First-principles data

monoclinic CrMn2S6 (C2/m, monoclinic) / hybrid DFT (HSE06) / calculated energy gap: 0.00 eV
monoclinic Bi7SbSe12 (Pm, monoclinic), keeping the Bi7SbS12 lattice / r2SCAN+D3(BJ) / calculated energy gap: 0.96 eV
orthorhombic ordered In0.6Al0.4P0.6Sb0.4 (Imm2, orthorhombic), uniaxial strain ε = -1% along [100] / evGW0@r2SCAN / calculated energy gap: 1.23 eV
monoclinic ZrSc4O (C2/c, monoclinic), uniaxial strain ε = +1.5% along [100] / DFT (r2SCAN) / calculated energy gap: 0.00 eV
monoclinic In4Ag5Ni (C2/m, monoclinic), (001) plane strained biaxially by +2.4%, remaining dimensions unchanged / hybrid DFT (HSE06) / calculated energy gap: 0.00 eV
Ac2HfN2S2 (I4/mmm), +3% uniaxial strain along [001], other dimensions held / DD-r2SCANH / calculated energy gap: 2.15 eV
MgHg5Te6 (P3m1), +0.5% uniaxial strain along [11-20] / DFT (PBEsol) / calculated energy gap: 0.00 eV
trigonal ordered Sr0.5Ca0.5O (P-3m1, trigonal) / AM05 / calculated energy gap: 3.01 eV
tetragonal AlGd3 (P4mm, tetragonal) / hybrid DFT (HSE06) (remark: not the ground state) / calculated energy gap: 0.00 eV
rhombohedral Al2CuSe4 (R-3m, rhombohedral) / r2SCAN+D3(BJ) / calculated energy gap: 0.00 eV
orthorhombic ordered Sr0.5Ca0.5TiO3 (Pmn21, orthorhombic) / hybrid DFT (HSE06) / calculated energy gap: 3.72 eV
rhombohedral Co8Nb3Sc (R3m, rhombohedral), keeping the ScZr3Co8 lattice / hybrid DFT (HSE06) / calculated energy gap: 0.00 eV
triclinic Nb2VCr2N5 (P-1, triclinic), atomic ordering with C2/m symmetry / hybrid DFT (HSE06) / calculated energy gap: 0.00 eV
Pb4CdS4Te (I4/m), +1% uniaxial strain along [100] / hybrid DFT (HSE06) / calculated energy gap: 1.25 eV
orthorhombic Ni2Co3Mn3 (Immm, orthorhombic) / HSE12s / calculated energy gap: 0.00 eV
monoclinic Ag2Mn2AsS6 (C2/m, monoclinic), opposite spins on successive (100) layers / OFR2 / calculated energy gap: 0.00 eV
triclinic PtS2Cl6 (P-1, triclinic), P = 1 GPa / B3PW91 / calculated energy gap: 3.40 eV
orthorhombic AsTe (Cmcm, orthorhombic) / hybrid DFT (HSE06) / calculated energy gap: 0.00 eV
trigonal ordered Sr0.25Ca0.75Cu (P3m1, trigonal), uniaxial strain ε = -1% along [1-100] / HSEsol / calculated energy gap: 0.00 eV
Zr3Ru3Si2Ge (P-62c) / HSE03 / calculated energy gap: 0.00 eV
tetragonal In2CaSb (P4/mmm, tetragonal), P = 4.5 GPa / hybrid DFT (HSE06) / calculated energy gap: 0.00 eV
orthorhombic In4Te3 (Pnnm, orthorhombic) / optPBE-vdW / calculated energy gap: 0.17 eV [experiment: band gap = 0.48 eV]
triclinic ordered Mg0.8Zn0.2S0.2Se0.8 (P1, triclinic), uniaxial strain ε = -2% along [001] / DFT (PBEsol) / calculated energy gap: 2.32 eV
TiZnAl (P63/mmc) / BLYP / calculated energy gap: 0.00 eV